Calculated properties

Experimentally, TiSe (P63/mmc) has a volume of 17.06 Å³/atom (diffraction). We ran PBE on NiAs-type TiSe in P6₃/mmc and found that its mean atomic volume is 17 Å³ per atom.

In the lab, LiBO2 (P21/c) shows an optical gap of 7.56 eV (vacuum-UV transmission cutoff). We ran PBE0 on LiBO₂ in Cc and found that its DFT-PBE0 energy gap Eg is 10.91 eV.

We ran PBE on TmNi3BeB in P6/mmm (remark: 4f moments left out) and found that its net spin moment is 0.0 μB per atom.

When Sc2O2S in P63/mmc is calculated with r2SCAN, the elastic shear modulus is 75 GPa and the Young's modulus (Y) is 193 GPa.

When Rb₂ReI₂Cl₄ in I4/m is calculated with r2SCAN+rVV10, the crystallographic density Dx is 4.37 g cm⁻³, the energy above the convex hull of competing phases is 23 meV/atom and the cohesive energy is 3.35 eV atom⁻¹.

When Pr₂OSe₂ in P2₁/c is calculated with G0W0 from r2SCAN (remark: 4f levels left out), the lowest direct QP gap from one-shot GW starting from r2SCAN is 3.57 eV and the difference between the direct and fundamental band gaps (G0W0 from r2SCAN) is 0.07 eV.

We ran r2SCAN on Ag₃SbCl₆ in C2/m and found that its mean atomic volume is 26 Å³ per atom.

When Mn3O2(PO4)2 in P-1 is calculated with r2SCAN (remark: the magnetic order is undecided), the net spin moment is 0.2 μB per atom.

Measurements on NbBr5 (orthorhombic) find a density of 4.36 g/cm³ (directly measured density). We ran r2SCAN on NbBr₅ in C2/m and found that its crystallographic density Dx is 4.02 g cm⁻³, its energy above the convex hull of competing phases is -108 meV/atom and its cohesive energy is 3.21 eV atom⁻¹.

When AgV₂Se₄ in I4₁/amd is calculated with r2SCAN+rVV10, the largest atom-resolved magnetic moment is 1.72 μ_B, the volume magnetization μ0M is 0.24 T, the absolute spin polarisation at the Fermi level is 72 % and the FM stabilisation energy against the most favourable competing order is 58 meV per magnetic atom.

We ran r2SCAN+rVV10 on CdTa2S4 in P3m1 and found that its crystallographic density Dx is 7.12 g cm⁻³, its energy above the convex hull of competing phases is 77 meV/atom, its cohesive energy is 5.37 eV atom⁻¹ and its density of states at the Fermi level is 0.51 per eV per atom.

We ran G0W0 from r2SCAN, before the exciton on Cs₂SbBrCl₄ in I4mm and found that its one-shot GW bandgap before subtracting the exciton binding energy is 5.19 eV.